DFT results

With DFT-PBEsol, we obtain for Ni4Co4AsP3 (I4mm) (at p = 2.5 GPa) (remark: without LO-TO splitting) a top zone-centre optical mode of 482 cm^-1.
With SevenNet-0 (machine-learned potential), we obtain for trigonal BaSi2 (P-3m1) (+0.75% biaxial strain in the (10-10) plane) (remark: without LO-TO splitting) a top zone-centre optical mode of 266 cm^-1. Experiment gives BaSi2 (orthorhombic, Pnma) a highest zone-centre phonon of 486 cm⁻¹ (film, Raman microscopy).
With DFT-PBEsol, we obtain for BeCaBaSb2 (Cmc21) (ε_biax = +1.6% in the (100) plane, all other strains zero) (remark: without LO-TO splitting) a top zone-centre optical mode of 353 cm^-1.
Calculations on Fe2ZrSi2 (I4/mmm) (same cell size and shape as GdFe2Si2) with DFT-PBEsol (remark: without LO-TO splitting) yield a top zone-centre optical mode of 407 cm^-1.